Computed values

Rb$_{2}$N$_{2}$O$_{3}$Se$_{2}$S in #6 by AM05 -> formation energy from the elements -0.55 eV per atom
Sc6CdIn in P-6m2, Zn substituting for In, 1 in 6 by PBEsol (remark: doubtful) -> DOS near E$_{F}$ (about ±0.4 eV) 1.349 states/eV per atom
Ba3SrZr2O8 in Amm2 by rigid-ion Morse (force field) -> isotropic shear modulus μ (Hill approximation) 55.20 GPa, VRH Young's modulus 142.3 GPa, highest zone-center phonon frequency of the computed cell 934.8 1/cm, ΔH$_{mix}$ relative to Sr$_{2}$ZrO$_{4}$ (I4/mmm) and Ba$_{2}$ZrO$_{4}$ (I4/mmm) 5.397 meV atom⁻¹, isotropic Poisson ratio (VRH) 0.289, longitudinal wave velocity of the polycrystalline aggregate 5.693 km s⁻¹
Ag$_{2}$CeYSe$_{4}$ in #12 by PBEsol -> a-axis length 12.54 Å, lattice constant b 4.198 Å, unit-cell parameter c 7.259 Å, crystallographic density D$_{x}$ 6.731 g cm⁻³, mean nearest-neighbour (NN) spacing 2.809 Å, angle between the a and c axes of the conventional cell 100.9 deg
Fe$_{2}$CoNi in #139 by PBE -> net spin moment 1.87 μB per atom
Ta$_{2}$NbN$_{3}$ in #190 by PBEsol -> formation energy from the elements -1.34 eV per atom
AgCuS in Cmcm by PBEsol (remark: doubtful: the gap is so narrow that the bands may be crossed or inverted) -> theoretical bandgap 0.10 eV [experiment: AgCuS (room-temperature orthorhombic (beta), Cmc21): band gap 1.25 eV (powder, 300 K, diffuse reflectance)]
2H-SnS$_{2}$ in #164, sheet, 2 monolayers by LDA (VWN) -> theoretical smallest direct gap 1.550 eV [experiment: bulk SnS2 (P-3m1): smallest direct gap 2.88 eV (optical measurement)]
SrHfSb2 in R-3m, neutral Hf vacancy, 28-atom cell, from the pure elements by r2SCAN+rVV10 (remark: doubtful: it includes the strain energy of another functional's geometry) -> formation energy 3.74 eV
SnGe in #216 by PBE -> average volume per atom 29.9 Å3/atom
TaWS$_{2}$Se$_{2}$ in #156, F$_\text{i}^{0}$ defect, 24-atom simulation cell by PBE (remark: doubtful) -> DOS near E$_{F}$ (about ±0.4 eV) 0.335 states/eV per atom
3R-ZrCl$_{2}$, sheet, 5 monolayers by PBE+D3(BJ) (remark: doubtful) -> E$_{vac}$ − E$_{VBM}$ 3.90 eV
wurtzite AlP in P63mc, Ge substituting for P, 1 in 18 by LDA (remark: doubtful: it includes the strain energy of another functional's geometry) -> ΔE$_{sub}$ 2.39 eV
CuO in #131, V$_\text{Cu}^{0}$ defect, 32-site supercell, μ_Cu at the Cu-rich limit by PBE (remark: doubtful: it includes the strain energy of another functional's geometry) -> formation energy 1.50 eV
(001)-oriented scheelite-type CaZnF$_{4}$ surface, 5.6 Å thick layer by PET-MAD-S 1.6 (machine-learned potential) -> surface energy 0.61 J/m²
In$_{2}$Ga$_{4}$SeS$_{5}$ in #8, sheet, 2 monolayers by PBE+D3(BJ) -> theoretical bandgap 1.49 eV